First-principles data

Ti2VSi2Ge (space group #65) by r2SCAN -> heat of formation -0.42 eV/atom
Ba2SrV3O9 (space group P-3m1) by PBEsol (remark: doubtful) -> heat of formation -2.82 eV/atom
Rh2Ni3 (space group #71) by SOGGA (remark: doubtful: it includes the strain energy of another functional's geometry) -> heat of formation 0.07 eV/atom
BaS6 (space group #15) by LDA -> heat of formation -0.78 eV/atom
MgHgZn6SeSTe6 (space group #8) by SevenNet-l3i5 (machine-learned potential) -> heat of formation -0.55 eV/atom
ScZr2Au6 (space group #12) by SG4 (remark: doubtful: it includes the strain energy of another functional's geometry) -> heat of formation -0.64 eV/atom
YWO4 (space group C2/c) by PBEsol -> heat of formation -2.76 eV/atom
half-Heusler ZrNiGe (space group #216) by HSE06 (remark: doubtful: it includes the strain energy of another functional's geometry) -> heat of formation -0.90 eV/atom
Fe2CoNi4 (space group #139) by PBEsol -> heat of formation 0.00 eV/atom
ZrMo6P4 (space group P-6m2) by AM05 (remark: doubtful: it includes the strain energy of another functional's geometry) -> heat of formation -0.68 eV/atom
Th2NSbO (space group #119) by HSE06 (remark: doubtful: it includes the strain energy of another functional's geometry) -> heat of formation -2.39 eV/atom
Hf3Zr3GaBi2 (space group #189) by HSE06 (remark: doubtful: it includes the strain energy of another functional's geometry) -> heat of formation -0.51 eV/atom
SrPdAuSn2 (space group P4/nmm) by LDA (remark: doubtful: it includes the strain energy of another functional's geometry) -> heat of formation -0.66 eV/atom
V3WC4 (space group #42) by PBEsol -> heat of formation -0.15 eV/atom
pretulite (ScPO4) by PBEsol -> heat of formation -3.03 eV/atom
Ca4Pt4SiGe3 (space group #146) by PBEsol -> heat of formation -0.88 eV/atom
LaZr8 (space group I4/mmm) by r2SCAN -> heat of formation 0.11 eV/atom
Ti4CO3 (space group #221) by PBEsol -> heat of formation -2.17 eV/atom
MnRhTe (space group F-43m) by HSE06 (remark: doubtful: it includes the strain energy of another functional's geometry) -> heat of formation -0.61 eV/atom
Sb3Se4 (space group #166) by LDA -> heat of formation -0.16 eV/atom
InGaSe3 (space group #9) by PET-OMat-S (machine-learned potential) -> heat of formation -0.55 eV/atom
KCd2F5 (space group #71) by r2SCAN+D3(BJ)-ATM -> heat of formation -2.61 eV/atom
ZrTaW4 (space group #186) by r2SCAN+SOC -> heat of formation -0.01 eV/atom
ZnAs2 (space group P43212) by PET-OMAD-S (machine-learned potential) -> heat of formation -0.09 eV/atom [measured: ZnAs2 (P21/c): formation enthalpy -73.61 kJ/mol (emf of a molten-salt cell)]
Ru2SbAsS2 (space group #4) by PET-OMAD-S (machine-learned potential) -> heat of formation -0.51 eV/atom
CaLaSi2 (space group Cmcm) by r2SCAN+D3(BJ) -> heat of formation -0.72 eV/atom
β1-K2UF6 by r2SCAN -> heat of formation -3.67 eV/atom
V2MoAu (space group #129) by r2SCAN+SOC (remark: doubtful: it includes the strain energy of another functional's geometry) -> heat of formation -0.11 eV/atom
La2Ta4Si3GeC2 (space group #107) by PET-MAD-S 1.6 (machine-learned potential) -> heat of formation -0.70 eV/atom
TaNb3W5 (space group #44) by PET-OMat-S (machine-learned potential) -> heat of formation -0.04 eV/atom
Ba3Cu2O6 (space group #139) by vdW-DF-cx (remark: doubtful: it includes the strain energy of another functional's geometry) -> heat of formation -1.94 eV/atom
ordered Cs0.5Rb0.5Au (space group #38) by PET-OMat-S (machine-learned potential) -> heat of formation -0.33 eV/atom